{"compound": "TiHfSr2O6", "space_group": "P4/mmm, #123", "method": "PBE", "crystallographic density D_x [g/cm^3]": 6.255, "mean NN distance [Å]": 2.161, "lattice parameter a [Å]": 5.702, "lattice parameter c [Å]": 4.063, "average distance from the Ti site to its 6 nearest neighbors [Å]": 1.986}
{"compound": "WPtS2Te2", "space_group": "P-6m2", "method": "PBE+D3(BJ)", "theoretical bandgap [eV]": 0.0}
{"compound": "bcc Fe", "system": "under biaxial strain of +1% in the (001) plane", "method": "PET-OMat-S (machine-learned potential)", "elastic strain energy [meV atom⁻¹]": 1.615, "average in-plane stress (σ_xx + σ_yy)/2 (tensile > 0) [GPa]": 2.213}
{"compound": "AlBP2", "space_group": "Amm2, #38", "method": "LDA", "near-Fermi-level density of states (DOS, window half-width ≈ 0.4 eV) [states/eV per atom]": 0.087}
{"compound": "rock-salt GaAs", "system": "lattice fixed to that of AlAs", "method": "MACE-MPA-0 (machine-learned potential)", "remark": "without LO-TO splitting", "top zone-centre optical mode [cm-1]": 124, "expt.": "unstrained GaAs (F-43m): highest zone-centre phonon 268.2 cm⁻¹ (far-infrared ellipsometry)"}
{"compound": "NbHfO4", "space_group": "P-4m2, #115", "system": "under 6 GPa pressure", "method": "LDA", "near-Fermi-level density of states (DOS, window half-width ≈ 0.2 eV) [states/eV per atom]": 0.653}
{"compound": "trigonal Te", "space_group": "P3121, #152", "system": "under biaxial strain of +2.4% in the (0001) plane", "method": "PBE+D3", "mean atomic volume [Å³ per atom]": 34, "expt.": "unstrained Te (P3121): volume 33.99 Å³/atom (diffraction)"}
{"compound": "3C-SiC", "space_group": "F-43m, #216", "system": "[110] axis strained uniaxially by +3%", "method": "r²SCAN", "mean atomic volume [Å³ per atom]": 11, "expt.": "unstrained SiC (F-43m): volume 10.35 Å³/atom (diffraction)"}
{"compound": "TaSn2ScO6", "space_group": "Pmm2, #25", "method": "PBE", "crystallographic density D_x [g/cm^3]": 6.437, "mean NN distance [Å]": 2.009, "lattice parameter a [Å]": 3.942, "unit-cell edge length b [Å]": 8.022, "average distance from the Sn site to its 6 nearest neighbors [Å]": 2.551}
{"compound": "PdCoPt", "space_group": "P3m1, #156", "method": "WC", "magnetic moment [μ_B/atom]": 0.9}
{"compound": "AsF5", "space_group": "I4/m", "system": "-0.8% biaxial strain in the (001) plane", "method": "PBE+D3(BJ)", "remark": "doubtful", "mean atomic volume [Å³ per atom]": 14, "expt.": "unstrained AsF5 (P63/mmc): volume 15.42 Å³/atom (diffraction)"}
{"compound": "WC-type MoP", "system": "(0001)-plane biaxial strain: -2.4%, cell clamped out of plane", "method": "PBE", "remark": "without LO-TO splitting", "top zone-centre optical mode [cm-1]": 430, "expt.": "unstrained MoP (P-6m2): highest zone-centre phonon 409 cm⁻¹ (single crystal, Raman at room temperature)"}
{"compound": "Ba2ZrNbO6", "space_group": "P4/mmm", "method": "PBEsol", "mean atomic volume [Å³ per atom]": 14}
{"compound": "SnSi2O6", "space_group": "C222, #21", "method": "rSCAN", "electron band mass [m_e]": 0.61}
{"compound": "ZrPbO2Se", "space_group": "P4mm, #99", "system": "under biaxial strain of -2% in the (100) plane", "method": "PBE", "remark": "doubtful", "electron band mass [m_e]": 0.67}
{"compound": "CaRb2H4", "space_group": "I4/mmm, #139", "system": "(110)-plane biaxial strain: -3%, cell clamped out of plane", "method": "HSE06@PBE", "theoretical lowest direct band-gap energy E_dir [eV]": 4.468}
{"compound": "SnSi4C5", "space_group": "P3m1", "system": "+1.6% biaxial strain in the (0001) plane, other dimensions held", "method": "PET-OMAD-S (machine-learned potential)", "elastic strain energy [meV atom⁻¹]": 8.599, "average in-plane stress (σ_xx + σ_yy)/2 (tensile > 0) [GPa]": 7.364}
{"compound": "Cu4NiCo2Ir", "space_group": "P4/mmm, #123", "method": "PET-OMat-S (machine-learned potential)", "min. optical phonon freq. at Γ (imag. as negative) [cm-1]": 89.45}
{"compound": "NbVO5", "space_group": "Pm, #6", "method": "PBEsol", "remark": "doubtful", "electron band mass [m_e]": 1.00}
{"compound": "SnCuAg2", "space_group": "P3m1, #156", "method": "r²SCAN", "E_form [eV/atom]": 0.2}
{"compound": "YGePI2", "space_group": "P-6m2, #187", "system": "under 6 GPa pressure", "method": "MS2", "theoretical lowest direct band-gap energy E_dir [eV]": 0.353}
{"compound": "WTe2", "system": "2D sheet, under an in-plane biaxial strain of +1%", "method": "PET-OMAD-S (machine-learned potential)", "remark": "without LO-TO splitting", "top zone-centre optical mode [cm-1]": 241}
{"compound": "Co", "space_group": "Fm-3m, #225", "method": "MEAM (force field)", "compression modulus [GPa]": 195, "expt.": "bulk modulus 182 GPa (300 K)"}
{"compound": "ordered Mg0.25Zn0.75O", "space_group": "P3m1, #156", "system": "under biaxial strain of -1.2% in the (0001) plane", "method": "PBE", "min. optical phonon freq. at Γ (imag. as negative) [cm-1]": 74.55}